rVV10 gives NbWSe4 [P-6m2] a DOS within ~0.2 eV of E<sub>F</sub> of 0.489 states/eV per atom, a modulus of rigidity (Hill average) of 26.86 GPa, an E<sub>VRH</sub> of 68.15 GPa, an elastic stiffness constant C<sub>11</sub> of 151.2 GPa, an elastic stiffness constant C<sub>12</sub> of 43.42 GPa and an elastic stiffness constant C<sub>13</sub> of 13.10 GPa.

DFT (PBEsol) predicts that Au<sub>3</sub>BrCl<sub>2</sub>IRb [P4/mmm] has a cell volume per atom of 26.9 Å^3/atom.

DFT (PBE) gives ordered In<sub>0.5</sub>Ga<sub>1.5</sub>O<sub>3</sub> [R3] ((0001) biaxial strain, ε = +3%) a calculated electronic band gap of 1.95 eV. As measured, In0.5Ga1.5O3 (alloy, monoclinic beta-Ga2O3 type (dominant), C2/m) has a band gap of 4.55 eV (film).

HSE06@PBE predicts that ordered Si<sub>0.5</sub>Ge<sub>0.5</sub> [Cm] has a calculated electronic band gap of 1.02 eV. Experiment gives Si0.5Ge0.5 (alloy, amorphous) an optical gap of 1.45 eV (film, hydrogenated a-Si,Ge:H, about 50 at.% Ge, glow discharge, Tauc plot).

PBE+U predicts that ordered Hf<sub>0.5</sub>Ti<sub>0.5</sub>VO<sub>4</sub> [Pm] ((010) biaxial strain, ε = +2.4%) has a maximum atom-resolved spin moment of 0.750 μB.

HSE06@PBE gives wurtzite gallium(III) nitride ((0001) biaxial strain, ε = +2%) a calculated E<sub>g</sub>^dir of 2.920 eV. Experimentally, unstrained GaN (2H, P63mc) has a band gap of 3.44 eV (direct).

DFT (PBEsol) predicts that Al<sub>2</sub>As<sub>6</sub>Ga<sub>3</sub>In [P31m] (+1.6% biaxial (0001) strain at constant perpendicular cell length) has a lowest zone-center optical phonon frequency (negative if imaginary) of 53.89 cm-1.

r2SCAN0 gives ordered Ge<sub>0.3125</sub>Si<sub>0.6875</sub> [Pm] ((010) biaxial strain, ε = +1%) a calculated electronic band gap of 1.53 eV.

DFT (PBEsol) predicts that ordered Cd<sub>0.5</sub>Zn<sub>0.5</sub>Ga<sub>2</sub>O<sub>4</sub> [F-43m] (P = 20 GPa) has a static dielectric constant of 9.5.

DFT (PBEsol) gives CdCu<sub>2</sub>O<sub>3</sub> [P3m1] ((0001) biaxial strain, ε = +1.6%) a cell volume per atom of 12.8 Å^3/atom.

r2SCAN meta-GGA gives NbWCN [Pmma] (-4.5% biaxial strain in the (001) plane, other dimensions held) (remark: doubtful) an E(ε) − E(0) of 127.5 meV/atom.

GLLB-SC predicts that ordered NaTa<sub>0.5</sub>Nb<sub>0.5</sub>O<sub>3</sub> [R3] ((0001) biaxial strain, ε = +2%) has a calculated E<sub>g</sub>^dir of 6.736 eV.

DFT (PBE) gives ordered SnS<sub>0.5</sub>Se<sub>0.5</sub> [R-3m] ((10-10) biaxial strain, ε = -2%) a lowest zone-center optical phonon frequency (negative if imaginary) of -49.21 cm-1.

SCAN gives KLuZr2O6 [Pmm2] a direction-averaged hole mass m<sub>h</sub> (harmonic mean) of 2.587 m_e.

PBE+U predicts that Cr<sub>2</sub>CsF<sub>9</sub>Rb<sub>2</sub> [P6<sub>3</sub>/mmc] has an a-axis lattice constant of 6.253 Å and a cell parameter along the c axis of 15.16 Å.

GFN1-xTB (tight binding) gives alpha-tin [Fd-3m] a cell volume per atom of 34.4 Å^3/atom. Measurements on Sn (Fd-3m) find a volume of 34.19 Å³/atom (diffraction).